Computed values

When an ultrathin sheet of ordered GaTe0.5S0.5 is calculated with GGA-PBE, the electron band mass is 0.20 m_e. We ran HSE06 hybrid DFT on a neutral Se-on-Te antisite (site 1 of 3) in Mo2SeTe3 in P-3m1 (36-atom cell) and found that its calculated largest energy gap near the Fermi level is 0.800 eV and its calculated highest occupied to lowest unoccupied eigenvalue gap is 0.800 eV. We ran r2SCAN meta-GGA on the (10-10) facet of HfZr2CN2 in P-3m1, #164 (11.2 Å slab) and found that its electronic density of states near the Fermi level (within about 0.2 eV) is 0.282 states/eV per atom. When the (110) surface of Ga2SbBi in I-42d (8.9 Å film) is calculated with GGA-PBE, the electron affinity is 4.0 eV. We ran GGA-PBE on the (1 0 1) facet of tetragonal zirconium dioxide (5.9 Å slab) and found that its electron affinity is 2.9 eV. Experimentally, ZrO2 (phase not stated) has an electron affinity of 2.5 eV. We ran HSEsol on a neutral As-site vacancy (V_{As}) (site 3 of 3) in ordered AlP0.5As0.5 in Cm, #8 (48-atom host supercell) and found that its calculated largest energy gap near the Fermi level is 0.673 eV, its calculated highest occupied to lowest unoccupied eigenvalue gap is 0.456 eV, its total spin moment ms of the cell is 1 Bohr magnetons and its largest on-site spin moment is 0.062 Bohr magnetons. We ran RPBE on AuBe5-type ZrNi5 in F-43m, #216 (remark: doubtful) and found that its electronic density of states near the Fermi level (within about 0.4 eV) is 1.092 states/eV per atom and its spin polarization near the Fermi level is -20.70 %. When the (0001) surface of hcp Rh in P63/mmc (8.7 Å film) is calculated with GGA-PBEsol, the specific surface energy is 2.3 J/m². When neutral interstitial C (C_{i}) in laitakarite (Bi4Se3) (28-atom host supercell) is calculated with PBE+D3(BJ), the greatest distance moved by any host atom is 0.978 Å. When the (1 1 0) facet of zinc blende cadmium(II) oxide (3.6 Å slab) is calculated with GGA-PBE, the electron affinity is 4.6 eV. We ran PBE+D3(BJ) on the (1 1 0) facet of rubidium chloride in Pm-3m, #221 (11.0 Å slab) and found that its ionization energy is 5.5 eV. We ran GLLB-SC on orthorhombic germanium monoselenide and found that its calculated energy band gap is 1.3 eV. In experiments on it, the band gap is 1.0 eV (single crystal, optical absorption). We ran DFT-LDA on Pb on the Ta site (Pb_{Ta}) in TaVC2 in R-3m, #166 (substituted fraction x = 1/7) (remark: doubtful: it includes the strain energy of another functional's geometry) and found that its substitution energy is 9.0 eV. We ran GGA-PBE on the (11-20) facet of 2H-Si0.5Ge0.5 (7.9 Å layer with hydrogen surface passivation) and found that its E_surf with the bulk solid and H2 molecules as reference states is 0.225 J/m². When the (1 1 0) facet of rutile zinc difluoride (6.7 Å slab) is calculated with GGA-PBE, the calculated min. direct gap is 3.370 eV. As measured, bulk ZnF2 (P42/mnm) has a band gap of 7.0 eV. We ran GGA-PBEsol on lanthanum lutetium oxide in P3m1, #156 and found that its a-axis lattice constant is 3.729 Å, its lattice constant c is 5.855 Å, its volumetric mass density is 8.522 g/cc, its mean nearest-neighbor separation is 2.255 Å and its average distance between Lu and its 4 nearest neighbours is 2.166 Å. When the (1 1 0) facet of TiAg in P4/nmm, #129 (8.0 Å slab) is calculated with r2SCAN meta-GGA, the electronic density of states near the Fermi level (within about 0.2 eV) is 1.083 states/eV per atom. When the (1 1 0) facet of Ti2CN in P4/mmm, #123 (4.2 Å slab) is calculated with GGA-PBE, the electronic density of states near the Fermi level (within about 0.2 eV) is 0.391 states/eV per atom. When the (1 1 0) facet of GaSnTe2 in P4/mmm, #123 (15.2 Å slab) is calculated with r2SCAN meta-GGA, the calculated energy band gap is 0.0 eV. We ran PBE+D3 on Ga3Al2PSb2As2 in Cm, #8 (remark: doubtful: it includes the strain energy of another functional's geometry) and found that its ΔEf is -0.3 eV/atom. We ran GGA-PBEsol on the (1 1 0) facet of Ti4CN3 in P4/mmm, #123 (6.3 Å slab) and found that its specific surface energy is 1.5 J/m². When a neutral N-site vacancy (V_{N}) (site 1 of 2) in Hf4CN3 in I4/mmm, #139 (32-atom cell, chemical potentials of the pure elements) is calculated with GGA-PBEsol, the E_form is 4.0 eV. We ran HSE06 hybrid DFT on the (11-20) surface of hexagonal diamond Si in P63/mmc (3.8 Å film, hydrogen-capped) and found that its electron affinity is 2.2 eV. When the (11-20) facet of CdSiN2 in R3m, #160 (9.5 Å slab) is calculated with GGA-PBE, the calculated min. direct gap is 0.372 eV. When Br substituting for I (site 1 of 2) in β-BiI in C2/m (1 in 12) is calculated with DFT-LDA (remark: doubtful: it includes the strain energy of another functional's geometry), the substitution energy is -0.2 eV. We ran HSE06@PBE on the (1 1 0) facet of cadmium germanium phosphide chalcopyrite (8.1 Å slab) and found that its calculated min. direct gap is 1.714 eV. When bulk CdGeP2 (chalcopyrite, I-42d) is measured, the band gap is 1.8 eV (298 K). When Si on the Ga site (Si_{Ga}) (site 3 of 3) in ordered GaP0.4As0.6 in I-4m2, #119 (substituted fraction x = 1/15) is calculated with DFT-LDA, the a-axis lattice constant is 3.904 Å, the lattice constant c is 27.61 Å, the average distance from the dopant site to its 4 nearest neighbors is 2.371 Å and the change in average atomic volume is -0.128 %. We ran RPBE on the (1 0 1) facet of ditantalum silicide in I4/mcm, #140 (9.8 Å slab) and found that its WF is 3.9 eV. When a neutral Se-site vacancy (V_{Se}) (site 2 of 3) in ordered ZnS0.5Se0.5 in P3m1, #156 (36-atom cell, chemical potentials of the pure elements) is calculated with PET-OMat-S (machine-learned potential), the E_form is 3.3 eV. We ran HSE06@PBE on AlB2P2As in P3m1, #156 and found that its calculated min. direct gap is 2.276 eV. When Sn substituting for Ga (site 2 of 2) in Sc2InGa2N5 in R3m (1 in 8) is calculated with DFT-LDA (remark: doubtful: it includes the strain energy of another functional's geometry), the substitution energy is 1.9 eV. When LaCoSi in P4/nmm, #129 is calculated with DFT-LDA, the magnetization M is 0.1 μB per atom.